Crystal  Space group  Case  Theory  Volume [Å³/atom]  lab value
monoclinic SiO₂  P2₁/c, monoclinic  -  PBEsol  14.8  SiO2 (P3121): volume = 12.56 Å³/atom (diffraction)
rhombohedral KNbO3  R3m  -1.5% uniaxial strain along [1-100]  TM  13.0  unstrained KNbO3 (P4mm): volume = 12.98 Å³/atom (diffraction)
tetragonal ZrNb₂W  P4/mmm, tetragonal  -  PBEsol  18.0  -
triclinic Na₂TlBiI₄Br₂  P1, triclinic  -  PBEsol  38.2  -
CdHgZn2Se4  P3m1  at 2 GPa  PBEsol  24.5  -
tetragonal ZnAgVO₄  I-4, tetragonal  -  r²SCAN  15.1  -
cubic ScRuNiGa  F-43m, cubic  -  r²SCAN+rVV10  14.1  -
CdPb2S3  Immm  -1.6% biaxial strain in the (001) plane  r²SCAN  24.1  -